Simulation summary

Crystal & Space group & System & Method & Remark & Result & experiment \\
\hline
tetragonal CdAl$_{2}$Te$_{4}$ & P$\bar{4}$2m, tetragonal & - & r2SCAN+rVV10 & doubtful & m$_{h}$* (harmonic average over directions) 0.630 m₀ & - \\
tetragonal ScPt$_{2}$Ni & I4/mmm, tetragonal & - & GGA-PBEsol & - & cell volume per atom 14.7 Å³ per atom & - \\
tetragonal CrAu$_{3}$ & I4/mmm, tetragonal & - & r²SCAN & - & near-Fermi-level density of states (DOS, window half-width ≈ 0.2 eV) 0.351 states/eV per atom; spin polarisation of the electronic states near the Fermi level 13.42 %; largest local magnetic moment (spin contribution) 3.935 μ_B & - \\
monoclinic MnS$_{6}$F$_{2}$ & C2/m, monoclinic & - & M11 & - & calculated E$_{gap}$ 7.17 eV & - \\
hcp Al & P63/mmc & - & AM05 & - & cell volume per atom 16.2 Å³ per atom & Al (Fm-3m): volume = 16.41 Å³/atom (diffraction) \\
monoclinic C$_{8}$H$_{18}$N$_{2}$Se$_{4}$ & C2/m, monoclinic & - & mBEEF & doubtful: it includes the strain energy of another functional's geometry & formation energy per atom -0.08 eV atom⁻¹ & - \\
rhombohedral ordered In$_{0.75}$Ga$_{0.25}$Se$_{0.75}$S$_{0.25}$ & R3m, rhombohedral & - & r2SCAN+D3(BJ) & - & cell volume per atom 27.5 Å³ per atom & - \\
monoclinic Cs$_{2}$H$_{4}$AsPO$_{8}$ & C2, monoclinic & - & GGA-PBEsol & - & formation energy per atom -1.71 eV atom⁻¹ & - \\
Hf2TeSeH2Br2 & Pm & - & rev-vdW-DF2 & - & formation energy per atom -1.12 eV atom⁻¹ & - \\
Cd2Zn3S2Te3 & R3m & -1% biaxial strain in the (0001) plane & HSE06 & - & cell volume per atom 27.2 Å³ per atom & - \\
Cu2RhAl3 & P4/mmm & on the lattice of Ru2RhAl3 & HSE06 & - & calculated E$_{gap}$ 0.00 eV & - \\
tetragonal MnCoZrSi$_{2}$ & I$\bar{4}$m2, tetragonal & - & GGA-PBEsol & - & formation energy per atom -0.72 eV atom⁻¹ & - \\
monoclinic C$_{26}$H$_{10}$F$_{4}$S$_{4}$ & P2$_{1}$/c, monoclinic & under 2 GPa & rev-vdW-DF2 & doubtful: the cell isn't fully relaxed & m$_{h}$* (harmonic average over directions) 3.808 m₀ & - \\
orthorhombic LaZnAg$_{3}$Si$_{2}$ & Amm2, orthorhombic & - & GGA-PBEsol & doubtful: the k-mesh, or the interpolation on it, may be too coarse & near-Fermi-level density of states (DOS, window half-width ≈ 0.2 eV) 0.328 states/eV per atom & - \\
rhombohedral TiB$_{3}$ & R$\bar{3}$m, rhombohedral & - & GGA-PBEsol & - & near-Fermi-level density of states (DOS, window half-width ≈ 0.2 eV) 0.290 states/eV per atom & - \\
monoclinic KO$_{2}$I & C2/c, monoclinic & - & GGA-PBEsol & - & cell volume per atom 21.1 Å³ per atom & - \\
orthorhombic Co$_{3}$Ni$_{3}$Al$_{5}$Ge & Cmm2, orthorhombic & - & GGA-PBEsol & - & near-Fermi-level density of states (DOS, window half-width ≈ 0.4 eV) 0.516 states/eV per atom; spin polarisation of the electronic states near the Fermi level 0.57 %; largest local magnetic moment (spin contribution) 0.509 μ_B & - \\
CoRuNi2Cu8 & I4/mmm & - & HLE17 & - & net spin moment 0.27 Bohr magnetons per atom & - \\
CdCl2-type CoCl$_{2}$ & R$\bar{3}$m, rhombohedral & - & M08-SO & - & largest local magnetic moment (spin contribution) 2.707 μ_B & ordered moment = 3.1 μB (rhombohedral, for Co, neutron diffraction) \\
orthorhombic CTe$_{2}$ & Pbcn, orthorhombic & - & HSE06+D3 & doubtful & electron effective mass m* 0.74 m₀ & - \\
tetragonal La$_{2}$CrRu$_{3}$P$_{4}$ & P$\bar{4}$m2, tetragonal & - & r²SCAN & - & net spin moment 0.32 Bohr magnetons per atom & - \\
monoclinic POF & P2$_{1}$, monoclinic & ε_[001] = +3.6%, uniaxial & SG4 & doubtful: the cell may not be fully relaxed & electron effective mass m* 1.52 m₀ & - \\
C8H10ClNO & P-1 & - & LDA & doubtful: it includes the strain energy of another functional's geometry & formation energy per atom -0.33 eV atom⁻¹ & - \\
FePt3B4 & Pmm2 & - & GGA-PBEsol & - & formation energy per atom -0.04 eV atom⁻¹ & - \\
Fe5Ir & P4/mmm & - & GGA-PBEsol & - & cell volume per atom 11.5 Å³ per atom & - \\
tetragonal FePt$_{4}$Co$_{4}$ & I4/mmm, tetragonal & - & PET-OMat-S (machine-learned potential) & - & formation energy per atom -0.11 eV atom⁻¹ & - \\
rhombohedral In$_{7}$P$_{4}$As$_{3}$ & R3m, rhombohedral & 14% unlike-species pairs, R3m ordering & GGA-PBEsol & - & configurational energy relative to the ordered R3m structure containing 29% unlike pairs -0.143 meV atom⁻¹ & - \\
trigonal Mn$_{2}$Ga$_{3}$ & P$\bar{3}$m1, trigonal & -3.6% (0001) biaxial strain, out-of-plane dimension fixed & LDA & - & near-Fermi-level density of states (DOS, window half-width ≈ 0.2 eV) 0.521 states/eV per atom; spin polarisation of the electronic states near the Fermi level 16.60 %; largest local magnetic moment (spin contribution) 1.269 μ_B; E$_{MAE}$ (easy axis > 0) 0.010 meV atom⁻¹; magnetocrystalline anisotropy energy per unit volume (positive values favor an easy axis) 0.128 MJ/m³; local orbital moment on the most magnetic species 0.030 μ_B & - \\
orthorhombic La$_{2}$BiTe & Cmme, orthorhombic & biaxially strained by -0.75% in the (001) plane & r²SCAN & - & cell volume per atom 35.3 Å³ per atom & - \\
hexagonal ZrSeTe & P6$_{3}$mc, hexagonal & - & TM & - & near-Fermi-level density of states (DOS, window half-width ≈ 0.2 eV) 0.216 states/eV per atom & - \\
C8H10N14O4 & P-1 & +1% biaxial strain in the (001) plane & HSE06+D3 & - & calculated E$_{gap}$ 3.19 eV & - \\
rhombohedral Sr$_{3}$Sn$_{2}$GeF$_{18}$ & R32, rhombohedral & - & GGA-PBEsol & - & strong-absorption edge at α = 10 × 10⁴ cm⁻¹ 6.535 eV; reflectance R at λ = 589 nm 3.552 %; RI at 589 nm 1.464; extinction coefficient at 589 nm 0.000; RI at 193 nm 1.731; extinction coefficient at 193 nm 0.113 & - \\